## (110)-oriented PtGe₃₂Si₃₁ surface [No. 215]
r²SCAN results
surface energy: 1.34 J m-2

## La₂Ni₄Ge₃As [No. 99]
r²SCAN results
specific surface energy of the easiest face in its most favourable termination: 1.37 J m-2

## SnSeS [P21/c]
an optimally tuned hybrid with spin-orbit coupling results
theoretical band gap: 2.84 eV
observed: SnSeS (alloy, P-3m1): band gap 1.59 eV (nanostructure, diffuse reflectance)

## TaN [P-62m]
r2SCAN+rVV10 results
shear elastic modulus: 203 GPa
modulus of elasticity in tension: 505 GPa
observed: Young's modulus 575.65 GPa (ε, 293 K)